Calculated properties

crystal; symmetry; system; method; remark; result; experimental value
orthorhombic ordered In0.5Ga0.5N; No. 26; -1.5% [010] uniaxial strain; PET-MAD-S 1.6 (machine-learned potential); without LO-TO splitting; top zone-centre optical mode 664 cm-1; -
tetragonal AlCo2Nb; No. 123; using the MoCo2Al cell parameters; DFT-r2SCAN; -; "electronic density of states near the Fermi level (within about 0.2 eV) 0.601 states/eV per atom; average Fermi velocity 4.647 10⁵ m/s"; -
NbW2Al; Fm-3m; -; SevenNet-l3i5 (machine-learned potential); -; volume 16.3 Å³/atom; -
rhombohedral GeMgN2; No. 160; at 15 GPa; GW (G₀W₀@PBE); -; calculated Eg 1.95 eV; GeMgN2 (Pna21): band gap = 4.28 eV (film, optical transmittance)
trigonal Li2N2Zr; No. 164; +1.5% [11-20] uniaxial strain; DFT-PBEsol; -; ε(0) 36.0; -
tetragonal LuO6Ti2Y; No. 123; -; DFT-PBE; -; electronic density of states near the Fermi level (within about 0.2 eV) 0.382 states/eV per atom; -
hexagonal IrPdSi; No. 189; -; DFT-PBEsol; -; "crystal density 12.93 g/cm3; average nearest-neighbor distance 2.413 Å; a-axis length 6.273 Å; lattice parameter c 3.693 Å; average of the 4 shortest interatomic distances from the Ir site 2.410 Å"; -
rhombohedral ordered Sn0.2Ge0.4Si0.4; No. 160; at 1 GPa; DFT-PBE; -; volume 24.3 Å³/atom; -
CsMn2P2; I4/mmm; -; MS2; -; net magnetization 0.80 μB per atom; -
rhombohedral AuLiO6Ta2; No. 146; -; DFT-r2SCAN; doubtful: it includes the strain energy of another functional's geometry; ΔHf -2.37 eV per atom; -
orthorhombic CdO3Si; No. 31; at 2 GPa; DFT-HSE06; -; calculated Eg 3.38 eV; CdO3Si (P21/c) at ambient pressure: band gap = 5.1 eV (powder, 10 K, synchrotron UV-VUV luminescence excitation edge)
monoclinic HfN5TiZr3; No. 8; -; DFT-r2SCAN; -; electronic density of states near the Fermi level (within about 0.2 eV) 0.363 states/eV per atom; -
orthorhombic FeMnPt; No. 42; -4.5% [001] uniaxial strain; DFT-PBE; -; net magnetization 0.00 μB per atom; -
orthorhombic O2Si; No. 20; under biaxial strain of +1% in the (001) plane; DFT-r2SCAN; -; "E_strained − E_unstrained 0.200 meV atom⁻¹; half-trace of the in-plane stress tensor (compression negative) 0.658 GPa"; -
orthorhombic Co7PtSi4; No. 25; -; DFT-PBE; -; calculated Eg 0.00 eV; -
rhombohedral BiCrO6Rh2; No. 146; -; PBE+U; -; net magnetization 0.30 μB per atom; -
trigonal ordered Sn0.5Si0.5C; No. 156; -; DFT-PBEsol; -; volume 13.1 Å³/atom; -
orthorhombic Ge2Ni; No. 64; -; DFT-r2SCAN; -; electronic density of states near the Fermi level (within about 0.4 eV) 0.353 states/eV per atom; -
Ga4Al2P5As; Cm; +2% biaxial strain in the (001) plane; DFT-PBEsol; -; "longest Al–neighbour distance in the first coordination sphere 2.446 Å; strain perpendicular to the (001) plane -1.526 %"; -
Fe4GeSi3; R3; -2% biaxial strain in the (0001) plane; DFT-PBEsol; -; "E_strained − E_unstrained 13.94 meV atom⁻¹; half-trace of the in-plane stress tensor (compression negative) -10.04 GPa"; -
tetragonal ordered Hf0.5Zr0.5N; No. 123; +1.6% biaxial strain in (001), no Poisson relaxation; DFT-PBE; -; "electronic density of states near the Fermi level (within about 0.2 eV) 0.330 states/eV per atom; average Fermi velocity 9.658 10⁵ m/s; E_strained − E_unstrained 11.57 meV atom⁻¹; half-trace of the in-plane stress tensor (compression negative) 9.273 GPa"; -
triclinic FeHf3Ni6; No. 2; -; DFT-PBE; -; "a-axis length 6.518 Å; lattice constant b 6.579 Å; lattice parameter c 7.575 Å"; -
alpha-quartz GeO2; -; -; PET-MAD-S 1.6 (machine-learned potential); -; volume 13.7 Å³/atom; volume = 13.53 Å³/atom (diffraction)
trigonal Ga2InLuO6; No. 164; under biaxial strain of -2% in the (0001) plane; HSE06@PBE; -; calculated minimum direct energy gap 4.162 eV; -